Computed values

## CsK2InF4 (Cm)
DFT-PBEsol results
E$_{f}$: -2.40 eV per atom

## BeHgZn3Te5 (100) (Imm2, orthorhombic), 8.5 Å slab
DFT (r2SCAN) results
E$_{vac}$ − E$_{VBM}$: 5.19 eV

## La$_{3}$Pt$_{4}$Ge$_{4}$ (Immm), $\mathrm{Ge_{i}}^{0}$ defect, 33-atom cell
DFT (r2SCAN) results
DOS near E$_{F}$ (about ±0.4 eV): 0.536 states/eV per atom

## Ni$_{2}$AuZn, (100) film, about 8 Å thick (on the ordered crystal's own axes), with Cu for the outermost Au
hybrid DFT (HSE06) results
remark: doubtful: the run may have ended in a false, metastable or unconverged electronic or spin state
magnetic moment per atom: 0.25 μB/atom

## Rh$_{8}$Ni(001) slab (I4/mmm), 7.5 Å film
vdW-DF3-opt2 results
work function φ: 5.38 eV

## TaNbC$_{2}$(11$\bar{2}$0) slab (R3m), 9.3 Å film
hybrid DFT (HSE06) results
computed band gap E$_{g}$: 0.00 eV

## TaCu$_{5}$(101) slab (P4/mmm), 7.8 Å film
DFT (r2SCAN) results
work function φ: 4.51 eV

## Sc$_{3}$Ir$_{2}$Ga$_{4}$, (001) film, about 14 Å thick (on the ordered crystal's own axes), with Zn for the outermost Ga
DFT-PBEsol results
computed band gap E$_{g}$: 0.00 eV

## Sc$_{3}$In$_{2}$AlN$_{6}$ (P$\bar{3}$m1), $\mathrm{Al_{Sc}}^{0}$ defect (site 1 of 2), 36-atom cell, from the pure elements
SevenNet-0 (machine-learned potential) results
formation energy: 1.91 eV

## MnFe$_{4}$Ni$_{2}$Ga (Amm2)
DFT-PBEsol results
remark: doubtful
atomic volume: 11.0 Å³ per atom

## Cd$_{2}$Sn$_{2}$PSb$_{3}$ (C2), $\mathrm{V_{Sn}}^{0}$ defect, 32-atom cell
DFT-PBEsol results
mean outward NN displacement Δr around the defect: -0.689 Å
maximum displacement of a host atom from its unrelaxed position: 2.356 Å

## La$_{4}$AgAl (P4/mmm), $\mathrm{Al_{La}}^{0}$ defect (next to 4 Ag, 1 Al and 9 La), 24-atom cell
DFT (r2SCAN) results
DOS near E$_{F}$ (about ±0.4 eV): 1.065 states/eV per atom

## Hf$_{2}$PtS$_{3}$Se$_{3}$, $\mathrm{V_{S}}^{0}$ defect (site 1 of 3) in a sheet, 27-atom cell, from the pure elements
r2SCAN+SOC results
remark: doubtful: it includes the strain energy of another functional's geometry
formation energy: 2.02 eV

## BaTeI (Immm)
r2SCAN+D4+SOC results
m$_{e}$*: 0.42 m_0

## Y$_{2}$Ga$_{2}$Se(11$\bar{2}$0) slab (R$\bar{3}$m), 8.2 Å film
DFT (LDA) results
remark: doubtful: it includes the strain energy of another functional's geometry
γ$_{surf}$: 1.42 J m⁻²

## LaAu6Si2 (P4/mmm), In substituting for Si, 1 in 8
DFT (r2SCAN) results
DOS near E$_{F}$ (about ±0.4 eV): 0.338 states/eV per atom

## Tl$_{2}$ReCl$_{6}$(111) slab (Fm$\bar{3}$m), 22.5 Å film
BLYP results
remark: not the ground state
electron affinity χ: 4.47 eV

## zinc-blende CdTe (F-43m), Zr substituting for Cd, 1 in 16
DFT (LDA) results
remark: doubtful: the moment doesn't fit the electron count, so bands are partly filled on this k-mesh
total spin moment per cell: 1.75 μ_B
highest spin moment of any atom: 0.889 μ_B

## In$_{2}$PAs(110) slab (Pca2$_{1}$), 10.3 Å film
AM05 results
computed minimum direct energy gap: 0.271 eV

## CuCdGaS3 (Cm), (010) surface, 5.7 Å film
DFT (LDA) results
electron affinity χ: 4.22 eV

## IrSiTe (P21/c), (100) surface, 11.5 Å film
hybrid DFT (HSE06) results
computed band gap E$_{g}$: 0.76 eV

## Y$_{2}$Rh$_{3}$PdGa$_{4}$ (C222), $\mathrm{La_{Y}}$ defect, 1 in 6
PET-OMat-S (machine-learned potential) results
substitution energy E$_{sub}$: -0.05 eV

## TiNbMo$_{5}$ (Fmm2), $\mathrm{Cr_{Mo}}$ defect (site 4 of 5), 20% Cr
DFT-PBEsol results
DOS near E$_{F}$ (about ±0.4 eV): 0.867 states/eV per atom

## Y$_{6}$PtIn$_{2}$ (P$\bar{6}$2m), $\mathrm{Ge_{In}}$ defect, 1 in 6
DFT (r2SCAN) results
DOS near E$_{F}$ (about ±0.4 eV): 1.195 states/eV per atom

## chalcopyrite CdGeP2 (I-42d)
DFT (r2SCAN) results
unit-cell edge length a: 5.761 Å
lattice parameter c: 10.83 Å
mass density: 4.564 g cm⁻³
⟨d$_{NN}$⟩: 2.393 Å
average distance from Ge to its 4 nearest neighbors: 2.336 Å
lab value: a = 5.741, c = 10.775 Å, density = 4.48 g/cm³ (chalcopyrite)

## rhombohedral antimony, $\mathrm{Hf_{Sb}}$ defect, 1 in 54
rev-vdW-DF2 results
remark: doubtful: it includes the strain energy of another functional's geometry
substitution energy E$_{sub}$: 0.86 eV

## MgGa$_{5}$O$_{8}$ (F$\bar{4}$3m)
DFT (r2SCAN) results
E$_{f}$: -2.11 eV per atom

## TiMn$_{3}$Co$_{4}$ (Im$\bar{3}$m)
DFT-PBEsol results
magnetic moment per atom: 1.62 μB/atom

## Cu$_{2}$HgSiS$_{4}$ (Pmn2$_{1}$), $\mathrm{Pt_{Hg}}$ defect, 1 in 4
DFT (r2SCAN) results
computed widest DOS gap near the Fermi level E$_{F}$: 0.547 eV
computed gap between the highest occupied and lowest unoccupied levels: 0.000 eV

## Zr$_{3}$S (I$\bar{4}$)
DFT-PBEsol results
E$_{f}$: -0.91 eV per atom

## Cu2ZnAlGa (Fmm2)
OFR2 results
DOS near E$_{F}$ (about ±0.4 eV): 0.263 states/eV per atom

## Ge$_{5}$Se$_{3}$S$_{3}$ (Cm)
DFT-PBEsol results
DOS near E$_{F}$ (about ±0.4 eV): 0.386 states/eV per atom
ΔE$_{mix}$ vs. C2/m Ge$_{5}$Se$_{6}$ and C2/m Ge$_{5}$S$_{6}$: 7.946 meV atom⁻¹